LaTaN₂O (space group Pbcm, No. 57), Vac_{Ta}⁰ defect, 40-atom cell | HSE06 | theoretical maximum bandgap in the neighbourhood of the Fermi energy 0.755 eV | theoretical electronic gap between occupied and empty levels 0.000 eV | total spin moment ms of the cell 5 μ_B | max. atomic spin moment ms 0.829 μ_B; vs experiment: undoped LaTaN2O (C2/m): band gap = 1.99 eV (powder, diffuse reflectance)
hexagonal lithium peroxide (space group P6₃/mmc, No. 194), Br_{Li} defect (site 2 of 2), 1 in 16 | LDA (remark: doubtful: it includes the strain energy of another functional's geometry) | substitutional energy 5.3 eV
Ru₂Ni (001) (space group Cmcm, No. 63), 8.4 Å film | PET-OMat-S (machine-learned potential) | surface energy σ 2.4 J m⁻²
VCrB2 (space group Amm2), W substituting for V, 1 in 7 | r²SCAN-L (remark: doubtful: it includes the strain energy of another functional's geometry) | substitutional energy 1.1 eV
AgCu₃Al₂ (space group P3m1, No. 156), Vac_{Cu}⁰ defect (site 3 of 3), 54-atom cell, from the pure elements | GAM (remark: doubtful: it includes the strain energy of another functional's geometry) | energy of formation 1.6 eV
TaWMo₂ (space group P4/mmm, No. 123) | EAM (force field) | volume per atom 16 Å^3/atom
NaCu₃ZrTe₂S₂ (space group Cmm2, No. 35) | r2SCAN | volume per atom 24 Å^3/atom
LiCdInSe3 (space group Cm), (010) surface, 8.4 Å film | r2SCAN | surface energy σ 0.4 J m⁻²
diyttrium carbide (001) (space group Fd3̄m, No. 227), 10.2 Å film | r²SCAN+SOC | electron work function 2.8 eV; vs experiment: Y2C (R-3m): work function = 2.9 eV (polycrystal, photoelectron spectroscopy)
NbV₂Ga₂ (space group C2/m, No. 12), Va_{Nb}⁰ defect, 30-atom cell | rev-vdW-DF2 | DOS near EF (about ±0.4 eV) 0.811 states/eV per atom
ordered Ga₀.₅Al₀.₅Te₀.₅S₀.₅ (space group P3m1, No. 156), Bi_{Te} defect, 1 in 9 | r²SCAN+rVV10 | substitutional energy 1.6 eV
CuPt-ordered GaP₀.₅As₀.₅ | PBEsol | heat of formation -0.4 eV/atom